Computed values

double perovskite Ba2ScNbO6 [Fm-3m], +1.6% biaxial strain in the (001) plane, other dimensions held by HSE06 => theoretical smallest direct gap 4.130 eV
Ni3PtSi4 [Pm], -1.2% uniaxial strain along [001] by r2SCAN => lattice constant a 5.231 Å, lattice constant b 3.437 Å, lattice constant c 5.637 Å, density 7.923 g/cm³, mean distance to the nearest neighbour 2.296 Å, shortest distance from Si to its first shell of neighbours 2.235 Å
Hf₂SnS₃Se₃, 2D form, in-plane ε_xx = ε_yy = -1.5% by r2SCAN => ionization potential 6.13 eV
K₂MgSnF₆ [Fm3̄m], pressure: 5 GPa by B3LYP => theoretical smallest direct gap 5.754 eV
MgSnP₂ [Ima2] by PET-OMat-S (machine-learned potential) => energy of formation -0.01 eV per atom
InSe, 2D form, in-plane ε_xx = ε_yy = +3% by PBE+D3(BJ) (remark: without LO-TO splitting) => top optical phonon 214 cm⁻¹
Ga₂NSb [P3m1] by r2SCAN => theoretical band gap 0.00 eV
CdAs₂O₆ [P3̄1m], (0001) plane strained biaxially by +0.75% by PBEsol => strain normal to the (0001) plane -0.652 %
CoAgAl [P3m1], (0001) plane strained biaxially by +2.4% by PBE => net moment 0.34 μB per atom
Sn2SiGe3 [P3m1], -1% biaxial strain in the (0001) plane by GFN1-xTB (tight binding) => energy relative to the unstrained cell 1.878 meV/atom, mean in-plane stress, positive in tension -1.110 GPa
Sr₂ZrSnO₆ [P4mm] by LDA (remark: doubtful: it includes the strain energy of another functional's geometry) => energy of formation -3.18 eV per atom
Cs₂KScI₆ [Fm3̄m] by PBEsol (remark: doubtful) => hole mass (harmonic mean over directions) 1.106 m_e
Sn2GeSiO8 [P2/m], +2.25% biaxial strain in the (001) plane by rigid-ion Morse (force field) => energy relative to the unstrained cell 12.59 meV/atom, mean in-plane stress, positive in tension 8.416 GPa
BaPbZr₂O₆ [Amm2], pressure: 3 GPa by r2SCAN => lattice constant a 8.312 Å, lattice constant b 5.880 Å, lattice constant c 5.937 Å, density 7.130 g/cm³, mean distance to the nearest neighbour 2.163 Å, change in volume -1.905 %
MgCo₇O₈ [P3m1], +0.75% strain applied along the [0001] axis by rigid-ion Morse (force field) (remark: not the ground state) => energy relative to the unstrained cell 0.149 meV/atom, uniaxial stress, positive in tension 0.539 GPa
In₃GaN₃As [P3m1] by SevenNet-0 (machine-learned potential) (remark: doubtful: it relaxed to a cell whose proportions differ from the given one's by over 8%; without LO-TO splitting) => top optical phonon 481 cm⁻¹
rhombohedral perovskite LaGaO₃ by SCAN => theoretical band gap 4.38 eV [expt.: LaGaO3 (orthorhombic perovskite, Pnma): band gap = 4.4 eV]
FeCo₂NiB₄ [Pm], pressure: 16 GPa by LDA => largest spin moment on one atom 0.000 μB
Mg₂CdO₃ [Immm], (001) plane strained biaxially by +3% by HSE06@PBE => theoretical smallest direct gap 3.815 eV
Hf₃ZrN₄ [P1̄], C2/m-ordered, unlike-pair fraction 42% by PBE+SOC => density of states within about 0.4 eV of the Fermi level 0.288 states/eV per atom
PtCoSi [P3m1] by MACE-MPA-0 (machine-learned potential) => shear modulus (Hill average) 57.82 GPa, Young's modulus (Hill average) 157.4 GPa, elastic constant C11 309.8 GPa, elastic constant C12 194.3 GPa, elastic constant C13 157.8 GPa, elastic constant C33 179.4 GPa
SnWO₅ [Amm2] by SevenNet-0 (machine-learned potential) (remark: without LO-TO splitting) => top optical phonon 851 cm⁻¹
MgGeO₃ [C2/m], (001) plane strained biaxially by -1.5% by PBEsol => lattice constant a 10.88 Å, lattice constant b 2.904 Å, lattice constant c 6.518 Å, density 4.828 g/cm³, mean distance to the nearest neighbour 1.860 Å, shortest distance from Ge to its first shell of neighbours 1.731 Å [expt.: unstrained MgGeO3 (ilmenite, R-3): density = 4.97 g/cm³]
cubic AlSb, (111) plane strained biaxially by +4.5% by GW (G0W0 from PBE) => theoretical band gap 0.81 eV [expt.: unstrained AlSb (F-43m): band gap = 1.6 eV]
WSnS2Se2, sheet by PET-MAD-S 1.6 (machine-learned potential) => energy of formation -0.29 eV per atom
TaN [P6̄2m], +0.8% strain applied along the [0001] axis by PBEsol => mean transverse strain -0.176 %
GaN [P6₃/mmc] by LDA (remark: without LO-TO splitting) => top optical phonon 614 cm⁻¹ [expt.: GaN (F-43m): highest zone-centre phonon = 552 cm⁻¹]
LuBa₂Cu₃O₆ [P4/mmm], (110) plane strained biaxially by -2% by PET-OMat-S (machine-learned potential) => volume 14.6 Å³ per atom [expt.: unstrained LuBa2Cu3O6 (P4/mmm): volume = 14.55 Å³/atom (diffraction)]
InGaSe3, sheet, -1% uniaxial strain in its plane, at right angles to a shortest lattice vector by LDA (remark: doubtful) => electron affinity 6.06 eV
Sn₂CSiO₈ [C2] by PBE => mean distance from the C site to its 4 nearest neighbours 1.406 Å
NbZrTi₂O₈ [Pmm2] by RPBE (remark: doubtful: it includes the strain energy of another functional's geometry) => energy of formation -2.83 eV per atom
Ni₄GeSi₃ [Pm] by PBE (remark: doubtful: it includes the strain energy of another functional's geometry) => energy of formation -0.44 eV per atom